TiCoSi [#189], Mg_Co center, 1/9 substitution by mBEEF => density of states within about 0.4 eV of the Fermi energy 0.625 states/eV per atom
MoAl4 [#1], Cd_Al center (site 2 of 7), 1/24 substitution by PBEsol (remark: doubtful: it relaxed to a cell whose proportions differ from the given one's by over 8%) => substitution energy 1.4 eV
SrHfV2O8 [C2/m], S substituting for O (site 2 of 3), 1 in 32 by r²SCAN+rVV10 (remark: doubtful: it includes the strain energy of another functional's geometry) => substitution energy 2.2 eV
Zr3TaSi2 [#42], W_Ta center, 1/6 substitution by HSE06 => substitution energy 1.0 eV
Fr2NbSeBr5 [I4mm] by HSE06 (remark: doubtful) => directional harmonic mean hole mass ⟨1/mh*⟩⁻¹ 1.994 m₀
Sr3Au2Rh2Ge4 [#12], Ir_Rh center, 1/6 substitution by r²SCAN+SOC (remark: doubtful: it includes the strain energy of another functional's geometry) => substitution energy 0.3 eV
lithium zinc phosphate (LiZnPO4) [#82], (1 0 0) surface plane, film 7.1 angstroms in thickness by r²SCAN (remark: doubtful: the cell isn't fully relaxed) => electron affinity 3.4 eV
NiAuSn4 [#123], (1 0 1) surface plane, film 7.4 angstroms in thickness by HSE06 => density of states within about 0.2 eV of the Fermi energy 0.331 states/eV per atom
GaAlSe3, neutral Al-on-Ga antisite in a sheet, 60-atom cell, from the pure elements by r²SCAN+D3(BJ)-ATM (remark: doubtful: it includes the strain energy of another functional's geometry) => ΔEf -0.7 eV
tetragonal Rh2CoSb by LDA => density of states within about 0.2 eV of the Fermi energy 0.894 states/eV per atom, average Fermi velocity 2.572 10⁵ m/s, spin polarization near the Fermi level -53.60 %, maximum spin magnetic moment on a single atom 1.564 Bohr magnetons [measured: ordered moment = 2.24 μB (tetragonal D022 Heusler, single crystal, for Co, 10 K, single-crystal neutron diffraction)]
Hf2ZrS4Se2, Nb_Zr center in a sheet, 1/4 substitution by r²SCAN+rVV10 => electron affinity 5.4 eV
ordered Sc0.625Al0.375N [#81], P_N center (next to 2 Al and 2 Sc), 1/16 substitution by WC (remark: doubtful: it includes the strain energy of another functional's geometry) => substitution energy 3.2 eV
TeP2O6F2 [#147] by LDA => average electron effective mass 1.21 m₀
Mg2Pd9In [#123], Sn_In center, 1/4 substitution by HSE06 => density of states within about 0.4 eV of the Fermi energy 0.582 states/eV per atom
Ti8O15 [P-1], N substituting for O (site 14 of 15), 1 in 30 by AM05+SOC => density of states within about 0.4 eV of the Fermi energy 0.476 states/eV per atom, cell spin magnetic moment 1.452 Bohr magnetons, maximum spin magnetic moment on a single atom 0.242 Bohr magnetons, magnitude of the largest atomic orbital magnetic moment 0.004 Bohr magnetons
In2Ga4P3Sb3 [#156], Vac_P^× center (next to 1 Ga and 3 In), calculated in a cell of 48 atoms by HSE06 => theoretical energy separation between the highest filled and lowest empty states 0.000 eV
high-temperature La2WO6, (0 1 0) surface plane, film 8.8 angstroms in thickness by BLYP (remark: doubtful: it includes the strain energy of another functional's geometry) => surface energy per unit area 0.5 J m⁻²
Hf3SnSe6Te2, 2D sheet by r²SCAN+rVV10 (remark: doubtful) => work function φ 5.6 eV
La2Rh4ZnGa3 [#115], Vac_Ga^× center (4-fold site), calculated in a cell of 30 atoms by HISS (remark: doubtful: the cell's symmetry or starting geometry may have kept it from a lower structure) => density of states within about 0.4 eV of the Fermi energy 0.345 states/eV per atom
Mg2Sc2Ag3 [R-3m] by r²SCAN+SOC => average volume per atom 21 Å³ per atom
TaPd2 [#71], Al_Pd center, 1/18 substitution by PBEsol => density of states within about 0.4 eV of the Fermi energy 0.548 states/eV per atom
NbW2S5Te [#8], 2D sheet, N = 2 layers by LDA (remark: doubtful) => work function φ 5.5 eV
Cs2Tl3Cl5 [#12], (0 1 0) surface plane, film 9.1 angstroms in thickness by HSEsol => electron affinity 1.2 eV
Ge5Si2C [#35], Vac_Si^× center, 32 atoms per supercell, pure elements as reference by HSE06 (remark: doubtful: it includes the strain energy of another functional's geometry) => ΔEf 2.2 eV